First-principles data

According to AM05, tetragonal LiS2TlZn (space group I-4m2, no. 119) has a formation enthalpy of -0.8 eV/atom.
According to PBEsol, HfWZr2C4 (space group R-3m) has a formation enthalpy of -0.7 eV/atom.
According to PET-OMat-S (machine-learned potential), monoclinic FeMn2Ni8Pt (space group Cm, no. 8) (under biaxial strain of -0.8% in the (100) plane) has an average volume per atom of 12 Å³/atom.
According to PBEsol, cubic Ba2O6SbTl (space group Fm-3m, no. 225) (under biaxial strain of -1.5% in the (001) plane) has an E(ε) − E(0) of 5.695 meV atom⁻¹ and a mean in-plane stress σ∥ (positive = tensile) of -4.001 GPa.
According to PBEsol, hexagonal Mn3Sn (space group P63/mmc, no. 194) (at p = 6 GPa) has a ΔV/V0 of -3.216 %.
At the PBEsol level, trigonal C2In2MnMo3 (space group P3m1, no. 156) shows a formation enthalpy of -0.1 eV/atom.
At the HSE06 level, tetragonal Br2HTl (space group I4/mcm, no. 140) shows a calculated lowest direct bandgap of 3.457 eV, an arithmetic mean of the Voigt and Reuss shear moduli of 5.86 GPa, a Young's modulus (Voigt–Reuss–Hill average) of 15.36 GPa, a C11 of 23.65 GPa, a C12 of 14.16 GPa and a C13 of 8.80 GPa.
According to MACE-MPA-0 (machine-learned potential), rhombohedral Co3CuTaW (space group R3m, no. 160) has a lowest optical-branch frequency at the BZ center (negative for an imaginary mode) of 18.73 cm^-1.
At the MS-PBEl level, In2BiSb (space group P21/m) (remark: doubtful) shows an average DOS within approximately ±0.2 eV of the Fermi level of 0.295 states/eV per atom.
According to PET-OMAD-S (machine-learned potential), tetragonal As4LiPt3Sr2 (space group P-4m2, no. 115) has a C44 of 40.06 GPa, an isotropic Poisson ratio (VRH) of 0.355, a longitudinal sound speed in the polycrystalline material of 3.877 km/s, a polycrystalline shear wave velocity of 1.840 km/s and a Debye temperature derived from elastic moduli of 228.6 K.
According to r2SCAN+D3(BJ), monoclinic C4H11NO2 (space group P21/c, no. 14) (at p = 3 GPa) has a lowest optical-branch frequency at the BZ center (negative for an imaginary mode) of 72.39 cm^-1.
At the r2SCAN level, trigonal BiO6PPb (space group P312, no. 149) (in the BaBiPO6 lattice) shows an arithmetic mean of the Voigt and Reuss shear moduli of 31.16 GPa, a Young's modulus (Voigt–Reuss–Hill average) of 82.91 GPa, a C11 of 188.0 GPa, a C12 of 115.1 GPa and a C13 of 28.31 GPa.
At the HSE06 level, rhombohedral AlInMgO6Pb (space group R3, no. 146) (remark: doubtful) shows a hole effective mass (harmonic mean over directions) of 3.455 m0.
At the B1WC level, CoPtBr6 (space group C2/m) (spins alternating (010) planes) shows a magnetic moment per atom of 0.0 Bohr magnetons per atom.
According to LDA, Ga2S2Te (space group R-3m) (-3% biaxial strain in the (0001) plane) has an average volume per atom of 20 Å³/atom.
At the non-SCC DFTB (tight binding) level, hexagonal O2Si (space group P6322, no. 182) (-2.4% uniaxial strain parallel to [11-20]) shows an average volume per atom of 14 Å³/atom. As measured, unstrained O2Si (P3221) has a volume of 12.56 Å³/atom (diffraction).
According to SevenNet-l3i5 (machine-learned potential), In3Al3P2As4 (space group P3m1) has a lowest optical-branch frequency at the BZ center (negative for an imaginary mode) of 32.71 cm^-1.
According to HSE06, CoZr4N5 (space group I4/m) (remark: not the ground state) has a formation enthalpy of -1.6 eV/atom.
At the HSE06 level, rhombohedral Cd2InO6Sb (space group R3, no. 146) (+0.75% uniaxial strain parallel to [0001]) shows an average strain perpendicular to the loading direction of -0.182 %.
According to mBJ, rhombohedral Ac2H4S (space group R-3m, no. 166) has a calculated bandgap energy of 3.9 eV.
According to r2SCAN, rhombohedral As4Te3 (space group R-3m, no. 166) (under biaxial strain of -1.6% in the (0001) plane) has an average volume per atom of 27 Å³/atom.
At the r2SCAN level, tetragonal Br3CsPb (space group I4/mcm, no. 140) shows a calculated lowest direct bandgap of 2.222 eV.
At the r2SCAN-L level, Ge3SiC2 (space group Cm) shows an average DOS within approximately ±0.2 eV of the Fermi level of 0.060 states/eV per atom.
At the HSE06 level, trigonal Cl6NaSbSr (space group P312, no. 149) shows a calculated lowest direct bandgap of 4.244 eV and a hole effective mass (harmonic mean over directions) of 1.506 m0.